1. niobium rhodium germanide (NbRh₆Ge₆) in P6/mmm: DFT-LDA electronic DOS in a window of about ±0.4 eV centered on the Fermi energy 0.478 states/eV per atom
2. MnFePtNi in Pmmm: DFT-LDA electronic DOS in a window of about ±0.4 eV centered on the Fermi energy 1.122 states/eV per atom, largest on-site spin moment 2.682 Bohr magnetons
3. molybdenum antimonide (Mo₃Sb₇) in Im3̄m, at 2 GPa: r²SCAN (remark: doubtful) electronic DOS in a window of about ±0.4 eV centered on the Fermi energy 0.688 states/eV per atom
4. niobium tungsten molybdenum selenide (NbWMo₂Se₈) in P6̄m2, +0.75% strain applied along the [11̄00] axis: r2SCAN+rVV10 electronic DOS in a window of about ±0.4 eV centered on the Fermi energy 0.221 states/eV per atom
5. zirconium tantalum carbide (ZrTa₅C₆) in P3̄m1, (0001) in-plane biaxial strain of -2%: r²SCAN electronic DOS in a window of about ±0.4 eV centered on the Fermi energy 0.281 states/eV per atom, total energy per atom referenced to zero strain 18.89 meV atom⁻¹, average in-plane stress (σxx + σyy)/2 (tensile > 0) -13.51 GPa
6. chromium boride (Cr₅B₃) in I4/mcm, -1.2% strain applied along the [001] axis: GGA-PBEsol electronic DOS in a window of about ±0.4 eV centered on the Fermi energy 0.767 states/eV per atom
7. Ti₂GeSi₃ in P2/c, (001) in-plane biaxial strain of +1%: r²SCAN electronic DOS in a window of about ±0.4 eV centered on the Fermi energy 0.342 states/eV per atom, total energy per atom referenced to zero strain 2.533 meV atom⁻¹, average in-plane stress (σxx + σyy)/2 (tensile > 0) 2.884 GPa
8. Ni9Ga3C in P4/mmm, +1.5% biaxial strain in the (001) plane: GGA-PBEsol (remark: doubtful: the average over energy may be far from the value at the Fermi level itself, and can even change the other way) electronic DOS in a window of about ±0.4 eV centered on the Fermi energy 0.702 states/eV per atom
9. zirconium titanium silicide (ZrTi₃Si₈) in Cm: r²SCAN electronic DOS in a window of about ±0.4 eV centered on the Fermi energy 0.251 states/eV per atom
10. HfTaC2 in Pm, +1.5% shear strain between [001] and [010]: GGA-PBE electronic DOS in a window of about ±0.4 eV centered on the Fermi energy 0.254 states/eV per atom, total energy per atom referenced to zero strain 1.944 meV atom⁻¹, τ 3.483 GPa
11. PdCrO2 in C2/m, +3% uniaxial strain along [010]: DFT-LDA electronic DOS in a window of about ±0.4 eV centered on the Fermi energy 0.321 states/eV per atom, largest on-site spin moment 2.002 Bohr magnetons, total energy per atom referenced to zero strain 7.000 meV atom⁻¹, uniaxial stress (tension positive) 7.073 GPa; vs measured: PdCrO2 (R-3m): ordered moment = 2.2 μB (for Cr, at 2 K, by neutron diffraction, on a single crystal)
12. Pd₂TeSe₃ in P2₁, +2.4% (010) biaxial strain, out-of-plane dimension fixed: GGA-PBEsol electronic DOS in a window of about ±0.4 eV centered on the Fermi energy 0.564 states/eV per atom, total energy per atom referenced to zero strain 11.91 meV atom⁻¹, average in-plane stress (σxx + σyy)/2 (tensile > 0) 3.833 GPa
13. Hf₂GeNbO₈ in Amm2: GGA-PBE electronic DOS in a window of about ±0.4 eV centered on the Fermi energy 0.111 states/eV per atom
14. WNbS₂Se₂ in P3m1: GGA-PBE (remark: doubtful) electronic DOS in a window of about ±0.4 eV centered on the Fermi energy 0.372 states/eV per atom
15. VSi₅C₆ in P4̄m2, at 7.5 GPa: GFN1-xTB (tight binding) electronic DOS in a window of about ±0.4 eV centered on the Fermi energy 0.372 states/eV per atom
16. Mn2Fe3Ni7 in Fmmm, +1% biaxial strain in the (001) plane: r²SCAN electronic DOS in a window of about ±0.4 eV centered on the Fermi energy 0.648 states/eV per atom, near-EF spin polarization -52.60 %, largest on-site spin moment 3.404 Bohr magnetons
17. AlB₅N₃P₃ in Amm2, at 1.5 GPa: PBE+D3(BJ) (remark: doubtful) electronic DOS in a window of about ±0.4 eV centered on the Fermi energy 0.131 states/eV per atom
18. tungsten titanium molybdenum selenide (W₂TiMoSe₈) in Pmm2, (010) in-plane biaxial strain of +2%: r2SCAN+D3(BJ) electronic DOS in a window of about ±0.4 eV centered on the Fermi energy 0.251 states/eV per atom, total energy per atom referenced to zero strain 10.48 meV atom⁻¹, average in-plane stress (σxx + σyy)/2 (tensile > 0) 4.065 GPa
19. Fe₃SSe₂ in P6̄m2: WC electronic DOS in a window of about ±0.4 eV centered on the Fermi energy 1.130 states/eV per atom, near-EF spin polarization -40.54 %, largest on-site spin moment 2.527 Bohr magnetons
20. Hf-Au-Ag-Al compound Hf₄AuAgAl₆ in C2/m, +2% (001) biaxial strain, out-of-plane dimension fixed: GGA-PBEsol (remark: doubtful: the average over energy may be far from the value at the Fermi level itself, and can even change the other way) electronic DOS in a window of about ±0.4 eV centered on the Fermi energy 0.666 states/eV per atom
21. TaNb5N6 in P-6m2, at 5 GPa: GGA-PBE electronic DOS in a window of about ±0.4 eV centered on the Fermi energy 0.203 states/eV per atom
22. NbW3Se6Te2 in Pm, -0.8% uniaxial strain along [010]: WC (remark: doubtful) electronic DOS in a window of about ±0.4 eV centered on the Fermi energy 0.285 states/eV per atom
23. zirconium ruthenium platinum silicide (Zr₄RuPt₃Si₄) in Pm, +3% strain applied along the [010] axis: revPBE electronic DOS in a window of about ±0.4 eV centered on the Fermi energy 0.534 states/eV per atom
24. vanadium molybdenum germanide (VMoGe₄) in P2₁/m, -1% strain applied along the [100] axis: GGA-PBE electronic DOS in a window of about ±0.4 eV centered on the Fermi energy 0.460 states/eV per atom, total energy per atom referenced to zero strain 0.981 meV atom⁻¹, uniaxial stress (tension positive) -1.974 GPa
25. RuCo4Si10 in Immm, +1.5% biaxial strain in the (001) plane, other dimensions held: r²SCAN electronic DOS in a window of about ±0.4 eV centered on the Fermi energy 0.406 states/eV per atom
26. NbW2MoSe8 in Pmm2: GFN1-xTB (tight binding) electronic DOS in a window of about ±0.4 eV centered on the Fermi energy 0.363 states/eV per atom, isotropic shear modulus μ (Hill approximation) 28.70 GPa, Hill-averaged Young's modulus 72.42 GPa, Hill-averaged Poisson ratio 0.262
27. WAl5 in P6322: GGA-PBEsol electronic DOS in a window of about ±0.4 eV centered on the Fermi energy 0.178 states/eV per atom
28. hafnium zirconium niobium oxide (Hf₂ZrNbO₈) in P4̄m2: DFT-LDA (remark: doubtful: the average over energy may be far from the value at the Fermi level itself, and can even change the other way) electronic DOS in a window of about ±0.4 eV centered on the Fermi energy 0.259 states/eV per atom
29. tungsten molybdenum telluride (WMo₃Te₈) in Pm: r2SCAN+D3(BJ) electronic DOS in a window of about ±0.4 eV centered on the Fermi energy 0.277 states/eV per atom
30. lithium vanadium oxide (LiV₂O₄) in Fd3̄m: r²SCAN electronic DOS in a window of about ±0.4 eV centered on the Fermi energy 0.335 states/eV per atom, near-EF spin polarization 93.45 %, largest on-site spin moment 1.427 Bohr magnetons
31. η-Zn₂Mg in P6₃/mmc: TPSS (remark: doubtful) electronic DOS in a window of about ±0.4 eV centered on the Fermi energy 0.263 states/eV per atom
32. SnTeO₅ in Amm2, lattice fixed to that of SnWO₅: GGA-PBEsol (remark: doubtful) electronic DOS in a window of about ±0.4 eV centered on the Fermi energy 0.130 states/eV per atom